| Formula | Symmetry | Case | expt. | Theory | Remark | Result |
|---|---|---|---|---|---|---|
| SrAg₃F₆ | Cmmm, no. 65 | - | - | HSE06 | - | calculated minimum direct energy gap 2.10 eV; calculated Eg (with SOC) 2.07 eV; mass per unit volume 4.97 g cm⁻³; ΔE vs. competing phases 28 meV/atom |
| Zn3MnS4 | P3m1 | - | - | HSE06 | - | calculated minimum direct energy gap 3.40 eV |
| CaMnSe2 | P3m1 | - | - | HSE06 | - | calculated minimum direct energy gap 2.84 eV; calculated Eg (with SOC) 2.77 eV |
| GaSiO₃ | P3̄1m, no. 162 | - | - | HSE06 | - | calculated minimum direct energy gap 5.44 eV |
| Sm₃FeAlS₇ | P6₃, no. 173 | - | - | HSE06 | 4f levels left out | calculated minimum direct energy gap 2.80 eV |
| Ba(PF6)2 | P-4m2 | - | - | HSE06 | - | calculated minimum direct energy gap 10.10 eV |
| LaPdBi | F4̄3m, no. 216 | - | - | HSE06 | - | calculated minimum direct energy gap 0.96 eV |
| Rb₂LiRuH₆ | P3̄m1, no. 164 | - | - | HSE06 | - | calculated minimum direct energy gap 2.48 eV |
| Li₂CuW₂O₈ | P1̄, no. 2 | - | - | r2SCAN+U | - | calculated minimum direct energy gap 2.38 eV |
| scheelite-type CaMoO4 | I41/a | - | band gap 3.87 eV (powder, optical band gap), band gap 3.79 eV (tetragonal scheelite, powder, UV-vis diffuse reflectance) | HSE06 | - | calculated minimum direct energy gap 4.88 eV; calculated Eg (with SOC) 4.88 eV |
| hexagonal LiZnSb | P63mc | - | - | HSE06 | - | calculated minimum direct energy gap 1.06 eV; calculated Eg (with SOC) 0.81 eV |
| cubic barium fluoride | - | - | smallest direct gap 11.0 eV (far-UV reflectance), band gap 10.5 eV | HSE06 | - | calculated minimum direct energy gap 8.95 eV; calculated Eg (with SOC) 8.81 eV |
| Ta₂O₃(TeO₃)₂ | P2₁/c, no. 14 | - | - | HSE06 | - | calculated minimum direct energy gap 4.74 eV; calculated Eg (with SOC) 4.61 eV |
| Ag₂Ga₂TeS₃ | C2, no. 5 | - | - | HSE06 | - | calculated minimum direct energy gap 1.91 eV |
| chalcopyrite copper gallium disulfide | - | - | band gap 2.43 eV (chalcopyrite, 300 K) | r²SCAN | - | calculated minimum direct energy gap 1.23 eV |
| SbHPOBr₃F₆ | Pnma, no. 62 | - | - | HSE06 | - | calculated minimum direct energy gap 5.08 eV |
| Ca2GeO4 | Pnma | - | - | HSE06 | - | calculated minimum direct energy gap 5.56 eV |
| Ca₃V₁₀O₂₅ | P1, no. 1 | - | - | r2SCAN+U | - | calculated minimum direct energy gap 0.58 eV |
| PtSi3P2 | P1 | - | - | HSE06 | - | calculated minimum direct energy gap 1.70 eV; calculated Eg (with SOC) 1.00 eV |
| chalcopyrite copper aluminum sulfide | I4̄2d, no. 122 | - | band gap 3.5 eV (chalcopyrite, 298 K) | HSE06 | - | calculated minimum direct energy gap 3.16 eV |
| magnesium antimonate | P4₂/mnm, no. 136 | - | optical gap 4.05 eV (the middle of three measurements from 3.86 to 4.3 eV, at an unstated temperature) | HSE06 | - | calculated minimum direct energy gap 3.20 eV |
| Rb₂HgSnSe₄ | I4̄2m, no. 121 | - | - | HSE06 | - | calculated minimum direct energy gap 2.41 eV; calculated Eg (with SOC) 2.28 eV |
| Ba₂GaPS₅ | Pnma, no. 62 | no spin | - | r2SCAN+rVV10 | - | calculated minimum direct energy gap 2.66 eV |
| Sr4Zr3O10 | I4/mmm | - | - | HSE06 | - | calculated minimum direct energy gap 5.09 eV |
| SrAl₂Sb₂O₇ | R32, no. 155 | - | - | HSE06 | - | calculated minimum direct energy gap 4.71 eV |
| Si3As4 | P-43m | - | - | HSE06 | - | calculated minimum direct energy gap 0.99 eV |
| Bi₃InSe₆ | R3m, no. 160 | - | Bi1.5In0.5Se3 (alloy, R-3m): band gap 0.6 eV (film, optical) | HSE06 | - | calculated minimum direct energy gap 0.82 eV; calculated Eg (with SOC) 0.15 eV |
| Ni₃FeS₄ | C2/m, no. 12 | - | - | r²SCAN | - | calculated minimum direct energy gap 0.18 eV |
| Ho₃ScO₆ | R3̄, no. 148 | - | - | HSE06 | 4f levels left out | calculated minimum direct energy gap 6.14 eV; calculated Eg (with SOC) 6.11 eV |
| ordered AgTe₀.₅S₁.₅ | Cc, no. 9 | - | - | HSE06 | - | calculated minimum direct energy gap 1.97 eV |
| CF4 | C2/c | - | - | HSE06 | - | calculated minimum direct energy gap 12.23 eV |
| Sr₃ZnAs₂O₉ | P3̄m1, no. 164 | - | - | HSE06 | - | calculated minimum direct energy gap 1.27 eV |